Within r²SCAN, monoclinic Pd₂NiTe₂ (space group P2₁/m, monoclinic) is found to have a mass per unit volume of 9.29 g cm⁻³, a ΔE vs. competing phases of 43 meV atom⁻¹, an atomisation energy per atom of 3.75 eV per atom and a DOS at the Fermi level of 0.54 per eV per atom.
Within r²SCAN, cubic ReTa₃ (space group Fm3̄m, cubic) is found to have an incompressibility of 250 GPa.
Within r²SCAN, the (100) surface of ScTiO3 (space group Pnma) is found to have a γ_surf of 1.39 J m-2.
Within G0W0 with spin-orbit coupling, rhombohedral SnZrO₃ (space group R3̄, rhombohedral) is found to have a calculated band gap of 3.66 eV.
Within r2SCAN+rVV10, Y2Ge3Cl (space group Cmcm) is found to have a shear modulus of 53 GPa and a Young modulus of 130 GPa.
monoclinic ZrMgF₆ (space group P2₁/c, monoclinic) was studied in a hybrid's calculation of manganese's light (HSE06 ΔSCF on r2SCAN+U's structure, scaled to measurement), where its Mn²⁺ emission energy equals 2.18 eV.
tetragonal Cu₂MgNd₂ (space group P4/mbm, tetragonal) was studied in r²SCAN, where its formation energy from the elements equals -0.19 eV per atom.
Within r²SCAN, a rhombohedral Th₃Sc₅Cs₂As₄Te₆(0001) slab (space group R3̄m, rhombohedral) is found to have a γ_surf of 0.37 J m-2.
trigonal Mg₄Bi₂O₉ (space group P3̄c1, trigonal) was studied in GGA-PBEsol, where its incompressibility equals 133 GPa.
Within r²SCAN, orthorhombic Mo₂V₂Ti₁₂N₁₅ (space group Immm, orthorhombic) is found to have a mass per unit volume of 5.98 g cm⁻³, a ΔE vs. competing phases of 45 meV atom⁻¹, an atomisation energy per atom of 6.46 eV per atom and a DOS at the Fermi level of 0.36 per eV per atom.
trigonal GaSe (space group P3̄m1, trigonal) was studied in HSE, where its calculated min. direct gap equals 1.49 eV and its calculated band gap in the presence of spin-orbit coupling equals 1.46 eV. In experiments on GaSe (2H epsilon layered hexagonal, P-6m2), the smallest direct gap is 2.02 eV (300 K, optical absorption). In experiments on GaSe (phase not stated), the band gap is 2.1 eV (indirect).
cubic Rb₃Bi₂P₃O₁₂ (space group Ia3̄d, cubic) was studied in HSE, where its calculated min. direct gap equals 3.78 eV and its calculated band gap in the presence of spin-orbit coupling equals 3.36 eV.
Within r²SCAN, orthorhombic ScLuSr₃O₆ (space group Cmcm, orthorhombic) is found to have a net magnetic moment μ of 0.00 μ_B/atom.
orthorhombic InCuTe₂ (space group P2₁2₁2₁, orthorhombic) was studied in a fit to the RPA's screening (on r2SCAN's bands), where its inverse screening radius equals 1.16 Å⁻¹.
Within r²SCAN, tetragonal AlLiSi₂As₄ (space group I4̄, tetragonal) is found to have an incompressibility of 66 GPa.
a monoclinic RuSbAs(001) slab (space group P2₁/c, monoclinic) was studied in r²SCAN (remark: on (001), next to Ru), where its H₂ dissociation barrier relative to the adsorbed molecule at the r2SCAN level equals 0.06 eV, its H₂ dissociation TS energy (r2SCAN) equals -0.55 eV and its r²SCAN co-adsorption energy of adjacent H₂ fragments equals -0.57 eV.
tetragonal Lu₂Ba₃O₆ (space group I4/mmm, tetragonal) was studied in r²SCAN, where its mean atomic volume equals 18.0 Å³/atom.
Within r²SCAN, Mg4Al6OS12 (space group I-43m) is found to have a mass per unit volume of 2.11 g cm⁻³, a ΔE vs. competing phases of 204 meV atom⁻¹ and an atomisation energy per atom of 4.27 eV per atom.
cubic GaCsBr₃ (space group Fm3̄m, cubic) was studied in HSE06+D3, where its net magnetic moment μ equals 0.00 μ_B/atom.
a tetragonal Al₄GeSiTe₂(103) slab (space group I4̄2m, tetragonal) was studied in r2SCAN+rVV10, where its γ_surf equals 0.86 J m-2.
rhombohedral Sc₄N₃Br (space group R3̄m, rhombohedral) was studied in r²SCAN, where its calculated band gap equals 0.00 eV.
Within the study of a defect (r2SCAN+rVV10, against HSE06's band edges), a Ge dopant on an As site in monoclinic BiAs₃O₆ (space group P2₁, monoclinic) is found to have a dopant formation energy ΔE_f at E_F = E_VBM + E_g/2 of 1.34 eV.
Within r²SCAN, orthorhombic SnOsCo₂Sc₁₂Si₂ (space group Immm, orthorhombic) (remark: the magnetic order is undecided) is found to have a net magnetic moment μ of 0.00 μ_B/atom.
rhombohedral PbLi₂TeO₆ (space group R3, rhombohedral) was studied in HSE, where its calculated band gap equals 2.54 eV.